First-principles data

VSiC2 (space group P63mc)
functional: PET-OMat-S (machine-learned potential)
C<sub>44</sub>: 50.61 GPa

MgHgS2 (space group P4/mmm)
functional: PET-MAD-S 1.6 (machine-learned potential)
C<sub>44</sub>: 33.08 GPa

trigonal Te (space group P3121)
functional: DFT (PBEsol)
remark: doubtful
C<sub>44</sub>: 46.27 GPa
VRH Poisson's ratio: 0.233
speed of sound (longitudinal, polycrystalline): 3.211 km s⁻¹
shear sound speed (polycrystalline): 1.894 km s⁻¹
θ<sub>D</sub> from elastic constants: 197.2 K
experiment: C44 = 30.9 GPa (at room temperature, on a single crystal), Poisson's ratio = 0.33 (hexagonal), longitudinal speed of sound = 2610 m/s (hexagonal, 293 K), transverse speed of sound = 1.41 km/s (polycrystal, 98% dense, ultrasonic pulse-echo), Debye temperature = 152 K (calorimetric)

ordered Mg<sub>0.5</sub>Zn<sub>0.5</sub>HfO<sub>3</sub> (space group R3, rhombohedral)
functional: SevenNet-l3i5 (machine-learned potential)
C<sub>44</sub>: 35.20 GPa
VRH Poisson's ratio: 0.347
speed of sound (longitudinal, polycrystalline): 5.200 km s⁻¹
shear sound speed (polycrystalline): 2.518 km s⁻¹
θ<sub>D</sub> from elastic constants: 369.6 K

LuSbO3 (space group R-3)
functional: MACE-MPA-0 (machine-learned potential)
C<sub>44</sub>: 33.27 GPa
VRH Poisson's ratio: 0.211
speed of sound (longitudinal, polycrystalline): 3.711 km s⁻¹
shear sound speed (polycrystalline): 2.245 km s⁻¹
θ<sub>D</sub> from elastic constants: 291.1 K

δ-WN (space group P-6m2, hexagonal)
functional: PET-OMAD-S (machine-learned potential)
C<sub>44</sub>: 79.72 GPa

Fe<sub>2</sub>PtNi<sub>5</sub> (space group P4/mmm, tetragonal)
functional: SevenNet-l3i5 (machine-learned potential)
C<sub>44</sub>: 91.06 GPa
VRH Poisson's ratio: 0.330
speed of sound (longitudinal, polycrystalline): 5.066 km s⁻¹
shear sound speed (polycrystalline): 2.550 km s⁻¹
θ<sub>D</sub> from elastic constants: 374.4 K

rhombohedral GeSe
functional: PET-OMAD-S (machine-learned potential)
C<sub>44</sub>: 39.73 GPa
VRH Poisson's ratio: 0.232
speed of sound (longitudinal, polycrystalline): 3.637 km s⁻¹
shear sound speed (polycrystalline): 2.149 km s⁻¹
θ<sub>D</sub> from elastic constants: 252.9 K